Computed values

formula  symmetry  case  lab value  method  remark  enthalpy of formation [eV/atom]
1T-HfS<sub>2</sub>  -  2D form, layer number N = 1  -  PBE+D3(BJ)  -  -1.61
AuAl  Pnma  -  AuAl (β): formation enthalpy = -77.4 kJ/mol  MACE-MPA-0 (machine-learned potential)  -  -0.40
hexagonal ordered Ta<sub>0.5</sub>Nb<sub>0.5</sub>P  P-6m2, #187  -  -  MACE-MPA-0 (machine-learned potential)  -  -0.92
AgO  I41/a  -  AgO (P21/c): formation enthalpy = -12 kJ/mol (at 298 K)  MACE-MPA-0 (machine-learned potential)  doubtful: it relaxed to a cell whose proportions differ from the given one's by over 8%  -0.17
α-NaH<sub>2</sub>N  -  -  formation enthalpy = -123.8 kJ/mol (298.15 K)  revPBE+D3(BJ)  doubtful: it relaxed to a cell whose proportions differ from the given one's by over 8%  -0.40
cubic GaSb  -  -  formation enthalpy = -0.217 eV/atom (298 K)  revPBE  doubtful: it includes the strain energy of another functional's geometry  -0.19
GaAlO3  R3c  -  -  PBE+D3(BJ)  -  -2.47
orthorhombic ordered BaSi<sub>1.5</sub>Ge<sub>0.5</sub>  Imm2, #44  -  -  DFT-PBEsol  -  -0.43
orthorhombic WCrSi<sub>4</sub>  Cmmm, #65  -  -  DFT-PBE  -  -0.32
trigonal SrCdAlSi<sub>2</sub>  P3m1, #156  -  -  DFT-PBE  -  -0.13
delta′-Ti<sub>2</sub>N  -  -  Ti2N (P42/mnm): formation enthalpy = -397.4 kJ/mol (handbook value quoted as experimental)  DFT (LDA)  -  -1.67
monoclinic Ag<sub>4</sub>AuBi  C2, #5  -  -  DFT (LDA)  -  0.08
SnGe2N4  P21/m  -  -  DFT-r2SCAN  -  0.00
orthorhombic ordered Mg<sub>0.25</sub>Zn<sub>0.75</sub>F<sub>2</sub>  Immm, #71  -  -  SevenNet-l3i5 (machine-learned potential)  -  -2.66
tetradymite-type Sb<sub>2</sub>SeTe<sub>2</sub>  -  2D form, layer number N = 1  -  PBE+D3(BJ)  -  -0.10
Ca2CrReO6  Fm-3m  -  -  DFT-PBE  doubtful  -2.23
Fe2PtNi9  Cmmm  -  -  SevenNet-0 (machine-learned potential)  -  -0.02
orthorhombic ZrNbN<sub>2</sub>  Pmma, #51  -  -  DFT-PBEsol  -  -1.60
rock-salt TiC  Fm-3m  -  formation enthalpy = -184.1 kJ/mol (298.15 K, oxygen bomb calorimetry)  DFT (LDA)  doubtful: it includes the strain energy of another functional's geometry  -0.90
rhombohedral InVO<sub>3</sub>  R-3, #148  -  -  DFT-PBE  doubtful: it includes the strain energy of another functional's geometry  -1.72
orthorhombic Tl<sub>3</sub>VSe<sub>2</sub>S<sub>2</sub>  Fmm2, #42  -  -  DFT-PBEsol  -  -0.54
InGaSSe  R3m  sheet, 1 layer  -  MACE-MPA-0+D3(BJ) (machine-learned potential)  -  -0.50
trigonal Sc<sub>9</sub>B<sub>3</sub>In<sub>2</sub>Sn  P-3m1, #164  -  -  PW91  -  -0.52
monoclinic HfSnS<sub>2</sub>Se<sub>2</sub>  Pm, #6  2D form, layer number N = 1  -  optB88-vdW  -  -0.88
SrCa2PbO  P4/mmm  -  -  WC  -  -1.69
GaInO3  Cm  -  -  AM05  doubtful: this method may have relaxed the cell to another structure than the given one  -1.62
ScInAl2N4  Pm  -  -  MACE-MPA-0+D3(BJ) (machine-learned potential)  -  -1.18
orthorhombic ordered Zr<sub>0.25</sub>Ti<sub>0.75</sub>O<sub>2</sub>  Cmmm, #65  -  -  r²SCAN+rVV10  doubtful: it includes the strain energy of another functional's geometry  -3.47
cubic VIr<sub>3</sub>  Pm-3m, #221  -  -  PET-MAD-S 1.6 (machine-learned potential)  -  -0.52
monoclinic Ti<sub>7</sub>C<sub>2</sub>N<sub>5</sub>  C2/m, #12  -  -  DFT-PBE  doubtful: it includes the strain energy of another functional's geometry  -1.52
monoclinic Ti<sub>3</sub>PdSi<sub>4</sub>  Pm, #6  -  -  DFT-PBEsol  -  -0.65
PtNiSi2  P4mm  -  -  revPBE  doubtful: it includes the strain energy of another functional's geometry  -0.44